First-principles data

| compound | symmetry | functional | result | observed |
|---|---|---|---|---|
| CdP₂ | I4₁22, no. 98 | r²SCAN | volume 22.4 Å³/atom | CdP2 (Pna21): volume = 23.07 Å³/atom (diffraction) |
| CRuVW | P-6m2, no. 187 | GGA-PBEsol | elastic constant C33 558.1 GPa; elastic constant C44 81.41 GPa; Poisson's ratio (Hill average) 0.312; longitudinal speed of sound in a polycrystal 6.257 km/s; transverse speed of sound in a polycrystal 3.271 km/s; elastic Debye temperature 476.9 K | - |